{"formula": "Ni6TiZn", "sg": "P-6m2", "xc": "SevenNet-l3i5 (machine-learned potential)", "formation energy per atom [eV/atom]": -0.32}
{"formula": "AgBi2Pd9", "sg": "P4/mmm", "case": "at 8 gigapascals", "xc": "PET-MAD-S 1.6 (machine-learned potential)", "cell volume per atom [Å³/atom]": 15.8}
{"formula": "BaCF2MnO3", "sg": "P63/m", "case": "nonmagnetic calculation", "xc": "r²SCAN", "cell volume per atom [Å³/atom]": 12.3, "experiment": "BaCF2MnO3 (P63/m): volume 12.95 Å³/atom (diffraction)"}
{"formula": "Au7Co", "sg": "Fm-3m", "xc": "r²SCAN", "remark": "not the ground state; doubtful", "polycrystalline shear modulus in the Voigt-Reuss-Hill approximation [GPa]": 29.40, "E_Hill [GPa]": 82.89, "Poisson's ratio from the Hill-averaged bulk and shear moduli": 0.410, "longitudinal wave speed cL in a polycrystal [km/s]": 3.312, "transverse acoustic velocity vT in polycrystalline form [km/s]": 1.295, "Debye characteristic temperature from elastic data [K]": 169.9}
{"formula": "ScZr8", "sg": "P6/mmm", "xc": "r²SCAN", "cell volume per atom [Å³/atom]": 23.1}
{"formula": "BaCuMnTe3", "sg": "P21/m", "case": "lattice parameters set to BaCuMnSe3 values", "xc": "r²SCAN", "electronic DOS in a window of about ±0.4 eV centered on the Fermi energy [states/eV per atom]": 0.367, "electron spin polarization in an energy window around EF [%]": 57.45}
{"formula": "C6H12S2", "sg": "P-1", "xc": "r²SCAN", "remark": "doubtful", "conduction-band effective mass [m_0]": 3.76}
{"formula": "C8H12S4", "sg": "P-1", "case": "at 1 gigapascals", "xc": "r²SCAN+rVV10", "hole conductivity effective mass (directional harmonic mean) [m_0]": 1.988}
{"formula": "GeMn2Rh3", "sg": "P-3m1", "xc": "r²SCAN", "net spin moment [μB/atom]": 1.52}
{"formula": "BaSrGa4O8", "sg": "P1", "case": "on the lattice of BaSrAl4O8", "xc": "HSE", "computed band gap Eg [eV]": 4.97}
{"formula": "CsSn2Br5", "sg": "I4/mcm", "case": "-3% uniaxial strain along [110]", "xc": "r²SCAN", "mean transverse strain ε_trans [%]": 0.756}
{"formula": "YbPt", "sg": "Pm-3m", "xc": "WC", "average electron speed at the Fermi level [10⁵ m/s]": 0.358}
{"formula": "BaCu2O3", "sg": "Cmmm", "case": "under biaxial strain of +1% in the (001) plane, other dimensions fixed", "xc": "SevenNet-0 (machine-learned potential)", "strain energy Es [meV per atom]": 3.143, "mean biaxial stress (tension positive) [GPa]": 3.174}
{"formula": "Hf3InP", "sg": "Cmcm", "case": "+0.8% strain applied along the [010] axis", "xc": "GGA-PBEsol", "cell volume per atom [Å³/atom]": 20.3}
{"formula": "KNaTl2Cl8", "sg": "I-4", "case": "-1% uniaxial strain along [100]", "xc": "r²SCAN", "cell volume per atom [Å³/atom]": 28.5}
{"formula": "NiPtTa", "sg": "C2/m", "case": "at 1.5 gigapascals", "xc": "CHGNet 0.3.0 (machine-learned potential)", "cell volume per atom [Å³/atom]": 14.7}